Simulation summary

ScFeGe [P-62m] (uniaxial strain ε = -0.8% along [0001]) was studied in DFT (PBE), where its cell volume per atom equals 16.0 Å3/atom.
Within DFT (PBEsol), LiTaO3 [Cmcm] is found to have a cell volume per atom of 14.0 Å3/atom. Experiment gives LiTaO3 (R3c) a volume of 10.57 Å³/atom (293 K, diffraction).
Within DFT-LDA, ordered InGa0.5Al0.5O3 [Cm] is found to have a cell volume per atom of 11.4 Å3/atom.
Mo2S3Se [C2/m] (+0.8% biaxial strain in the (100) plane) was studied in PBE+D3(BJ), where its cell volume per atom equals 18.2 Å3/atom.